compound & symmetry & system & theory & remark & result & measured \\
\hline
Sn3VMo3SbO16 & Cmm2 & - & DFT-r2SCAN & - & bulk modulus 211 GPa & - \\
polar orthorhombic HfO2 & Pca2_1 & treated as non-magnetic & DFT-r2SCAN & - & volume 11 Å³ per atom & HfO2 (P21/c): volume 11.53 Å³/atom (diffraction) \\
GaSiSe & P6_3mc & - & r2SCAN+D4 & - & bulk modulus 38 GPa & - \\
magnesium titanium nitride (MgTiN2) & R-3m & - & DFT-PBEsol & - & calculated least direct gap 1.43 eV & - \\
barium tantalum oxide (Ba4Ta6O19) & I23 & - & r2SCANh & - & energy of formation -3.3 eV per atom & - \\
ordered LiBeSb0.75As0.25 & I-42m & - & DFT-r2SCAN & - & density 4.33 g/cm³; energy above competing phases 35 meV/atom; cohesive energy 3.04 eV/atom & - \\
cobalt iridium germanide (CoIrGe2) & P2_1/m & - & DFT-r2SCAN & - & bulk modulus 161 GPa & - \\
B6Sb & R-3m & - & DFT-r2SCAN & - & volume 10 Å³ per atom & - \\
barium palladium carbide (Ba2PdC4) & I4/mmm & (110) surface plane & DFT-r2SCAN & - & ionization potential 3.6 eV & - \\
cinnabar (HgS) & - & - & r2SCAN+rVV10 & - & density 8.11 g/cm³; energy above competing phases -158 meV/atom; cohesive energy 2.15 eV/atom & density 8.12 g/cm³ (cinnabar, 293 K); HgS (phase not stated): cohesive energy 2.04 eV per atom (298 K) \\
Ni-Cu-Ag-Au compound Ni2Cu10AgAu11 & P4/mmm & - & DFT-r2SCAN & - & density 14.54 g/cm³; energy above competing phases 35 meV/atom; cohesive energy 3.72 eV/atom; states at Fermi level 0.32 per eV per atom & - \\
RuW2O6 & P42/mnm & - & DFT-r2SCAN & - & net moment 0.0 μB per atom & - \\
platinum boride (Pt2B) & Pa-3 & (210) surface plane, slab: large & BEEF-vdW, on RPBE's structures & - & adsorption energy of H by BEEF-vdW -0.21 eV; adsorption energy of S by BEEF-vdW -1.43 eV; adsorption energy of H less that of S by BEEF-vdW 1.22 eV & - \\
copper telluride (CuTe) & F-43m & - & DFT-r2SCAN & - & energy of formation -0.1 eV per atom & CuTe (Pmmn): formation enthalpy -23.5 kJ/mol, or -0.122 eV per atom (give or take 0.016, at 298 K, from the electromotive force of cells) \\
Cr2GeO6 & Cmmm & - & DFT-r2SCAN & - & volume 9 Å³ per atom & - \\
MgZnInIrTeO8 & P21 & - & DFT-HSE06 & - & calculated band gap 2.2 eV & - \\
Pt9Al & P-1 & (02-1) surface & DFT-r2SCAN & - & surface energy 1.7 J/m² & - \\
FeB-type NdPt & - & - & DFT-r2SCAN & - & volume 24 Å³ per atom & NdPt (Cmcm): volume 23.51 Å³/atom (diffraction) \\
cesium silver platinum selenide (CsAgPt3Se4) & P6/mmm & - & r2SCAN+rVV10 & - & energy of formation -0.5 eV per atom & - \\
MgBe2(PO4)2 & C2/c & - & PBE0 & - & calculated least direct gap 8.56 eV; density 2.68 g/cm³ & - \\
paraelectric LiNbO3 & - & (11-26) surface plane & G0W0 from r2SCAN, with the vacuum from r2SCAN & a learned potential puts a cut that couldn't be used 0.10 J/m² lower; the crystal distorts in a learned potential & electron affinity by G0W0 4.23 eV; ionisation energy by G0W0 at the most stable face 8.27 eV & LiNbO3 (R3c): electron affinity 1.5 eV \\
Y-Sc-Mg-Sn compound YScMg7Sn & P4/mmm & - & DFT-r2SCAN & - & energy of formation -0.2 eV per atom & - \\
platinum cadmium aluminum silicide (Pt5Cd2AlSi7) & C2/c & - & DFT-r2SCAN & - & shear modulus 35 GPa; Young's modulus 96 GPa & - \\
barium copper silicide (BaCuSi) & P2_13 & - & DFT-r2SCAN & - & density 5.25 g/cm³; energy above competing phases 21 meV/atom; cohesive energy 3.89 eV/atom; states at Fermi level 0.45 per eV per atom & - \\